Ti6NiAs2, (10-10) film, about 12 Å thick (on the ordered crystal's own axes), with Hf for the outermost Ti; HSE; theoretical energy gap 0.00 eV
monoclinic platinum phosphide (Pt₅P₂) (C2/c); GGA-PBEsol; theoretical energy gap 0.00 eV
orthorhombic Ga₂STe₂ (100) (Imm2), 8.2 Å film; HSEsol+SOC; theoretical energy gap 2.25 eV
tetragonal V-Pd-Au compound VPd₅Au₂ (100) (I4/mmm), 9.8 Å film; HSE; theoretical energy gap 0.00 eV
tetragonal Ru-Ir compound RuIr₄ (110) (I4/m), 8.5 Å film; optB88-vdW; theoretical energy gap 0.00 eV
monoclinic BaSrInGaO₅ (Cm); B3LYP; theoretical energy gap 3.39 eV
monoclinic Cd₂Ge₂PAs₃ (C2); HSE; theoretical energy gap 0.77 eV
Hf4CuZn3 (P4/mmm), (110) surface, 9.1 Å film; GGA-PBEsol; theoretical energy gap 0.00 eV
ScAl4N5 (Imm2); GGA-PBEsol (remark: doubtful: it relaxed to a cell whose proportions differ from the given one's by over 8%); theoretical energy gap 2.74 eV; vs lab value: Sc0.20Al0.80N (wurtzite, P63mc): band gap = 5.4 eV (film, optical absorption)
orthorhombic Ta-Sn compound TaSn₂ (Fddd); HSE; theoretical energy gap 0.00 eV
orthorhombic NaAgN₂O₄ (100) (Fdd2), 7.7 Å film; r²SCAN; theoretical energy gap 2.39 eV
La-Y-Sc compound LaY₂Sc₂, (101)-oriented film, about 12 Å thick (on the ordered crystal's own axes), with Zr for the outermost Sc; r²SCAN; theoretical energy gap 0.00 eV
rhombohedral lead tantalum vanadium oxide (PbTa₂V₂O₁₁) (R3̄m); DD-RSH-CAM; theoretical energy gap 5.22 eV; vs lab value: PbTa2V2O11 (Cm): band gap = 2.24 eV (powder, UV-vis diffuse reflectance)
orthorhombic Fe-Mn-Pt compound FeMn₅Pt₄ (Amm2); GGA-PBEsol (remark: doubtful); theoretical energy gap 0.00 eV
monoclinic Ir-Zn compound Ir₃Zn₇ (110) (C2/m), 14.7 Å film; r²SCAN; theoretical energy gap 0.00 eV
monoclinic BaSrLaTaO₆ (Cm); DD-r²SCANH; theoretical energy gap 6.01 eV
orthorhombic strontium hafnium sulfide (Sr₂HfS₄) (Pbam), (100) facet, 14.6 Å film; rev-vdW-DF2; theoretical energy gap 1.52 eV
orthorhombic Hf₅C₄N (010) (Immm), 4.6 Å film; HSE; theoretical energy gap 0.00 eV
orthorhombic Sc-Cu-Sn compound Sc₂Cu₂Sn (110) (Cmmm), 7.9 Å film; HISS; theoretical energy gap 0.00 eV
rhombohedral NaAcPo₂ (112̄0) (R3̄m), 9.6 Å film; SCAN; theoretical energy gap 1.73 eV
BaCu2Al (P63/mmc); HSEsol; theoretical energy gap 0.00 eV
tetragonal La₂NBi (100) (P4/nmm), 7.2 Å film; r²SCAN; theoretical energy gap 0.00 eV
Y4ZnC2Bi (P-6m2); GGA-PBEsol; theoretical energy gap 0.00 eV
Sr-Ca-Zn compound Sr₃CaZn₂, (110)-oriented film, about 8 Å thick, with Ba for the outermost Ca; HSE; theoretical energy gap 0.00 eV
cubic zirconium rhodium arsenide (ZrRhAs) (F4̄3m), (110) facet, 6.4 Å film; r²SCAN+rVV10; theoretical energy gap 0.00 eV
orthorhombic Nb-Cu-Sn compound NbCuSn (010) (Pnma), 3.9 Å film; HSEsol+SOC; theoretical energy gap 0.00 eV
rhombohedral lanthanum chromium arsenide (LaCrAs₂) (R3̄m), (112̄0) facet, 6.0 Å film; WC; theoretical energy gap 0.00 eV
tetragonal scandium tantalum niobium germanide (Sc₂TaNbGe₂) (P4̄m2); PBEsol+DMFT; theoretical energy gap 0.00 eV
rhombohedral Ir-Co compound Ir₃Co₄ (R3m); GGA-PBEsol; theoretical energy gap 0.00 eV
trigonal indium aluminum arsenide (In₃AlAs₄) (P3m1), (112̄0) facet, 6.3 Å film; r²SCAN; theoretical energy gap 1.29 eV
tetragonal InGaAsSb (110) (P4mm), 13.4 Å film; GGA-PBEsol; theoretical energy gap 0.00 eV
Au5Cu4Ga2 (C2/m), (001) surface, 9.6 Å film; r²SCAN-L; theoretical energy gap 0.00 eV